DFT results

| crystal | symmetry | case | method | volume [Å³ per atom] | lab value |
|---|---|---|---|---|---|
| orthorhombic Si$_{2}$N$_{2}$O | Cmc2$_{1}$ | +3% equibiaxial strain in (001) | GGA-PBEsol | 12.6 | unstrained Si2N2O (Cmc21): volume = 11.70 Å³/atom (diffraction) |